| formula | space group | case | method | remark | result | experiment |
|---|---|---|---|---|---|---|
| Ta$_{4}$CoP | P4/mcc, tetragonal | (101) face, d$_{slab}$ = 7.7 Å | BEEF-vdW | - | density of states within about 0.2 eV of the Fermi energy 0.961 states/eV per atom | - |
| YScRuAg | P4mm, tetragonal | (110) face, d$_{slab}$ = 11.7 Å | r2SCAN+rVV10 | - | work function φ 3.7 eV | - |
| MgPd6Zn5 | Cmmm | (010) surface, 6.1 Å film | DFT-PBEsol | - | work function φ 4.6 eV | - |
| Nb$_{8}$CuRh$_{7}$ | I4/mmm, tetragonal | middle one of the dopant pairs | DFT-HSE06 | doubtful: it includes the strain energy of another functional's geometry | E$_{int}$ of the pair (< 0 for attraction) 0.065 eV | - |
| ZnTe | F$\bar{4}$3m, cubic | Ti$_{\mathrm{Zn}}$, site fraction 1/16 | PBEsol+U | - | total spin magnetic moment of the cell 1.999 μB; highest spin magnetic moment among all atomic sites 1.455 μB | - |
| CsNa$_{2}$TaS$_{4}$ | I$\bar{4}$2m, tetragonal | (100) face, d$_{slab}$ = 14.4 Å | DFT-HSE06 | - | VBM depth below vacuum 6.5 eV | - |
| Al1 Bi1 Ni2 Ti2(110) surface | I-42d, no. 122 | 8.3 Å film | DFT-PBEsol | - | surface formation energy 1.9 J/m2 | - |
| Hf$_{6}$RuAl$_{2}$ | P$\bar{6}$2m, hexagonal | neutral Ru$_{\mathrm{Hf}}$ (13-fold site), 27-atom supercell, referenced to the pure elements | DFT-PBEsol | - | formation energy E$_{f}$ 0.5 eV | - |
| scrutinyite (PbO$_{2}$) | - | - | DFT-r2SCAN | - | lattice constant a 5.045 Å; b 5.949 Å; unit-cell edge length c 5.479 Å; calculated density 9.661 g/cm³; average nearest-neighbour interatomic distance 2.137 Å; minimum distance between any two atoms 2.137 Å | a = 4.947, b = 5.951, c = 5.497 Å (diffraction, on the paper's own axes), density = 9.8 g/cm³ (α, columbite, X-ray density) |
| RuNiGeSi | P2$_{1}$, monoclinic | (001) face, d$_{slab}$ = 4.6 Å | DFT-r2SCAN | - | average nearest-neighbour interatomic distance 2.351 Å; film thickness measured between the outermost atomic centers 2.956 Å; minimum distance between any two atoms 2.286 Å | - |
| Mg$_{12}$Sc | I4/mmm, tetragonal | Zn$_{\mathrm{Mg}}$ (10-fold site), doped with 8.33% zinc | DFT (LDA) | - | density of states within about 0.4 eV of the Fermi energy 0.473 states/eV per atom | - |
| GaAl2PSb2 | P3m1 | neutral P-on-Sb antisite (next to 3 Al and 1 Ga), 54-atom cell, from the pure elements | r2SCAN+SOC | doubtful: it includes the strain energy of another functional's geometry | formation energy E$_{f}$ -0.8 eV | - |
| Co2Ag | P-3m1 | (10-10) surface, 9.1 Å film | DFT-PBEsol | - | magnetic moment 1.1 μB per atom | - |
| Hf2ZrTiN4 | P3m1 | - | DFT-r2SCAN | - | lattice constant a 3.107 Å; unit-cell edge length c 10.74 Å; calculated density 10.21 g/cm³; average nearest-neighbour interatomic distance 2.228 Å; minimum distance between any two atoms 2.189 Å | - |
| CoAgAl2 | P-3m1 | - | PBEsol+DMFT | - | calculated bandgap 0.0 eV | - |
| Pb$_{2}$Cd$_{2}$S$_{3}$Te | Pm, monoclinic | - | DFT-HSE06 | - | calculated max. energy gap near E$_{F}$ 1.745 eV; calculated highest occupied to lowest unoccupied eigenvalue gap 1.745 eV | - |
| CdZn3S4 | Cm | neutral S vacancy (site 3 of 4), 32-atom cell | DD-PBE0 | - | calculated max. energy gap near E$_{F}$ 2.518 eV; calculated highest occupied to lowest unoccupied eigenvalue gap 2.518 eV | Cd0.25Zn0.75S (alloy, P63mc): band gap = 3.2 eV (film, optical absorption) |
| Sn2GeSi | I-42d | (110) surface, 4.3 Å film, hydrogen-capped | DFT-PBEsol | - | EA 3.2 eV | - |
| LaTaGe | P4/nmm, tetragonal | - | rev-vdW-DF2 | - | density of states within about 0.4 eV of the Fermi energy 0.753 states/eV per atom | - |
| ZrCo4P2 | P42/mnm | (001) surface, 7.0 Å film | PET-OMat-S (machine-learned potential) | - | surface formation energy 2.2 J/m2 | - |
| Sc$_{8}$As$_{4}$S$_{3}$ | C2/m, monoclinic | In$_{\mathrm{Sc}}$ (next to 3 As and 2 S), doped with 6.25% indium | DFT-PBEsol | - | density of states within about 0.4 eV of the Fermi energy 0.407 states/eV per atom | - |
| AuAg$_{2}$ | Fddd, orthorhombic | Cu$_{\mathrm{Au}}$, site fraction 1/8 | DFT-r2SCAN | - | lattice constant a 5.882 Å; b 5.883 Å; unit-cell edge length c 23.79 Å; average nearest-neighbor distance at the 12-coordinate dopant site 2.855 Å; lattice volume change on a per-atom basis -1.263 % | - |
| CsHg$_{2}$InSe$_{4}$ | I222, orthorhombic | - | HSE12 | - | calculated direct band gap 2.774 eV | - |
| MgZn$_{6}$S$_{3}$Te$_{4}$ | Cm, monoclinic | P$_{\mathrm{Te}}$ (site 3 of 4), site fraction 1/12 | MACE-MPA-0 (machine-learned potential) | - | energy of substitution 0.6 eV | - |